DFT results

| Formula | Symmetry | Case | Functional | Remark | Result | lab value |
|---|---|---|---|---|---|---|
| zinc telluride (ZnTe) | - | at 1.5 GPa | PBEsol | - | directionally averaged hole effective mass (harmonic mean) 0.190 m_0; Voigt–Reuss–Hill shear modulus 24.30 GPa; Hill-averaged Young's modulus 64.02 GPa; elastic tensor component C11 79.14 GPa; elastic tensor component C12 48.17 GPa | ZnTe (F-43m): Young's modulus = 61 GPa (literature aggregate value); ZnTe (F-43m) at ambient pressure: shear modulus = 23.5 GPa; ZnTe (cubic, F-43m) at ambient pressure: C11 = 71.3 GPa, C12 = 40.78 GPa (single crystal, 298 K, constant E); ZnTe (zinc blende, F-43m) at ambient pressure: hole mass = 0.6 m_e (single value) |
| w-BN | P63mc | +0.75% shear strain between [11-20] and [0001] | SCAN | - | directionally averaged hole effective mass (harmonic mean) 0.662 m_0; energy difference ΔE with respect to the unstrained lattice 0.331 meV atom⁻¹; τ 2.679 GPa | - |
| GeSiC2 | P-6m2 | -3% uniaxial strain along [1-100], other dimensions held | LDA | doubtful | directionally averaged hole effective mass (harmonic mean) 0.486 m_0 | - |
| cubic barium dichloride | Fm3̄m, #225 | - | rSCAN | - | directionally averaged hole effective mass (harmonic mean) 1.237 m_0 | - |
| KLaO2 | R-3m | - | PBEsol+D3(BJ) | doubtful | directionally averaged hole effective mass (harmonic mean) 1.473 m_0 | - |
| Ca2ZnN2 | I4/mmm | - | PBE | - | directionally averaged hole effective mass (harmonic mean) 0.798 m_0 | - |
| rock-salt SrS | Fm-3m | - | PBEsol | - | directionally averaged hole effective mass (harmonic mean) 0.492 m_0 | - |
| cubic BAs | F-43m | at 6 GPa | r²SCAN | - | directionally averaged hole effective mass (harmonic mean) 0.220 m_0 | - |
| Cu2O | Pn-3m | +0.5% biaxial strain in the (001) plane | RPBE | - | directionally averaged hole effective mass (harmonic mean) 0.364 m_0 | unstrained Cu2O (cuprite, Pn-3m): hole mass = 0.58 m_e |
| trigonal GaYN₂ | P3m1, #156 | - | LDA | doubtful | directionally averaged hole effective mass (harmonic mean) 1.582 m_0 | - |
| tetragonal ordered Sn₀.₅Si₀.₅O₂ | I4̄, #82 | on the lattice of GeSiO4 | r²SCAN | doubtful | directionally averaged hole effective mass (harmonic mean) 3.130 m_0 | - |
| zinc-blende Si₀.₅Ge₀.₅ | - | +1% biaxial strain in the (001) plane, other dimensions held | GFN1-xTB (tight binding) | - | directionally averaged hole effective mass (harmonic mean) 0.201 m_0; energy difference ΔE with respect to the unstrained lattice 2.421 meV atom⁻¹; half-trace of the in-plane stress tensor (compression negative) 1.615 GPa | - |